In the lab, Ag2GeS3 (Cmc21) shows a band gap of 2.04 eV (powder, UV-vis diffuse reflectance).
Task: estimate the evGW0@r²SCAN result for Ag$_{2}$GeS$_{3}$ (space group Cmc2$_{1}$).
Answer: calculated E$_{gap}$ 1.54 eV

Task: estimate the HSE03 result for ScHf$_{3}$Ti$_{2}$ (space group Amm2).
Answer: calculated E$_{gap}$ 0.00 eV

Task: estimate the HSE06 result for Sr$_{2}$MnSnO$_{6}$ (space group I4/m) (on the lattice of Sr2TiSnO6).
Answer: calculated E$_{gap}$ 1.71 eV

Task: estimate the HSE06 result for GaAl$_{2}$As$_{2}$Sb (space group I$\bar{4}$m2) (+1.5% uniaxial strain along [100]).
Answer: calculated E$_{gap}$ 1.57 eV

Task: estimate the PBEsol result for BaCu$_{3}$O$_{4}$ (space group Cmmm) (+1% biaxial strain in the (010) plane).
Answer: calculated E$_{gap}$ 0.00 eV

Q: What does HSE06+D3 give for GaSF (space group R3m) (at 4 GPa)?
A: The calculated E$_{gap}$ is 4.81 eV.

Task: estimate the HSE06 result for ZnCdC2N4 (space group R-3m) (2 + 2 superlattice).
Answer: calculated E$_{gap}$ 3.52 eV

Task: estimate the r²SCAN+D3(BJ)+SOC result for Pd$_{3}$WS$_{3}$Se$_{2}$ (space group Cm).
Answer: calculated E$_{gap}$ 0.00 eV

Task: estimate the HSE06 result for rhombohedral BaBiO$_{3}$ (+1.5% biaxial strain in the (11-20) plane) (remark: doubtful: the cells may differ in a second way, such as a distortion that only some of them made, so their differences needn't come from the stated change).
Answer: calculated E$_{gap}$ 0.96 eV

In experiments on MoO3 (Pnma), the band gap is 2.9 eV (crystalline).
Task: estimate the DD-r²SCANH result for beta′-MoO$_{3}$.
Answer: calculated E$_{gap}$ 2.91 eV

In the lab, unstrained NbIr (phase not stated) shows a band gap of 0 eV (a metal, no gap).
Q: What does vdW-DF-cx give for NbIr (space group P4/mmm) (+1.6% biaxial strain in the (110) plane)?
A: The calculated E$_{gap}$ is 0.00 eV.

Q: What does r²SCAN+rVV10+SOC give for WAl$_{2}$ (space group Cmcm)?
A: The calculated E$_{gap}$ is 0.00 eV.